Computed values

HSE06 run on RbBaHgBi (F-43m), (110) surface, 11.9 Å film finished: mean distance to the closest neighbouring atom = 3.576 angstrom, distance between the top and bottom atomic planes of the slab = 10.26 angstrom, minimum interatomic distance = 3.414 angstrom
HISS run on intermetallic Mn6Co5Pt (No. 71) finished: DOS near E_F (about ±0.4 eV) = 0.442 states/eV per atom, spin polarization near the Fermi level = -56.44 %, maximum site-projected spin moment = 3.918 μB
r2SCAN run on SrCaMgP2 (strontium calcium magnesium phosphide) (No. 36) finished: unit-cell parameter a = 4.271 angstrom, b = 16.59 angstrom, unit-cell parameter c = 7.038 angstrom, D_calc = 2.849 g cm⁻³, mean distance to the closest neighbouring atom = 2.737 angstrom, average nearest-neighbor distance around Mg (CN = 4) = 2.604 angstrom
HSE06 run on intermetallic Nb3W4Mo4, slab cut parallel to the (100) plane, about 14 Å thick (on the ordered crystal's own axes) finished: electron work function = 4.37 eV
r2SCAN+rVV10 run on Mg4Ta3MnN8 (magnesium tantalum manganese nitride) (No. 166), phosphorus substitutional on nitrogen (P(N)) (next to 3 Mg and 3 Ta), 1 in 16 (remark: doubtful: the cell isn't fully relaxed) finished: DOS near E_F (about ±0.4 eV) = 0.247 states/eV per atom, spin polarization near the Fermi level = 32.08 %, total spin magnetic moment of the cell = 9.131 μB, maximum site-projected spin moment = 4.101 μB
rev-vdW-DF2 run on Ga4 P3 Sb1(100) (No. 121), 11.2 Å film finished: ionization energy = 4.91 eV
LDA run on La5 Si1 Te4 (No. 87) finished: DOS near E_F (about ±0.4 eV) = 0.500 states/eV per atom
HSE06 run on LiInW2O8 (lithium indium tungsten oxide) (No. 15), phosphorus substitutional on oxygen (P(O)) (site 4 of 4), 1 in 32 finished: unit-cell parameter a = 9.715 angstrom, b = 11.79 angstrom, unit-cell parameter c = 4.996 angstrom, mean dopant-site bond length (CN = 3) = 2.409 angstrom, ΔV/V (per-atom volumes) = 2.655 %
AM05 run on Co1 Cu3 Ni1 Ru1 W2 (No. 12) finished: net magnetic moment μ = 0.13 μ_B/atom
MACE-MPA-0 (machine-learned potential) run on AgInTe2 (silver indium telluride) (No. 33) finished: average volume per atom = 35.2 A^3/atom [expt.: AgInTe2 (I-42d): volume 33.02 Å³/atom (diffraction)]
r2SCAN run on In2Ga3P5 (indium gallium phosphide) (No. 119), neutral indium vacancy (V(In)), 30-atom cell finished: mean radial shift ⟨Δr⟩ of the defect's first neighbours (negative if inward) = -0.241 angstrom, maximum host-atom displacement Δr_max = 0.324 angstrom
PBEsol run on intermetallic RhPt5Pd4(110) (No. 123), 5.8 Å film finished: electron work function = 5.47 eV
r2SCAN run on As1 Be1 H1 Sr1 (No. 129), neutral beryllium vacancy (V(Be)), 32-atom cell finished: computed maximum gap around the Fermi energy = 1.344 eV, computed HOMO-LUMO gap = 0.000 eV
r2SCAN run on Bi1 N1 Y2(100) (No. 129), 11.3 Å film finished: mean distance to the closest neighbouring atom = 2.470 angstrom, distance between the top and bottom atomic planes of the slab = 9.386 angstrom, minimum interatomic distance = 2.138 angstrom
r2SCAN run on Li2AgBiCl6 (lithium silver bismuth chloride) (No. 146), silicon substitutional on bismuth (Si(Bi)), 1 in 4 finished: computed maximum gap around the Fermi energy = 1.601 eV, computed HOMO-LUMO gap = 0.980 eV
HSE06 run on intermetallic La4CoSnBi (No. 11), neutral cobalt on the tin site (Co(Sn)), 28-atom cell, from the pure elements (remark: doubtful: it includes the strain energy of another functional's geometry) finished: energy of formation = 4.25 eV